Computed values

HSEsol predicts that Ni3Ti-type Pd3Zr has a volume of 15.5 Å³/atom. Measurements on Pd3Zr (P63/mmc) find a volume of 15.74 Å³/atom (diffraction).